BSi2As (I-42d), biaxial ε_∥ = +0.75%, (001) plane by B3PW91 => cell volume per atom 16.4 A^3/atom
CaMg2Sb2 (P-3m1) by DFT (r2SCAN) => cell volume per atom 28.5 A^3/atom [observed: volume = 28.51 Å³/atom (diffraction)]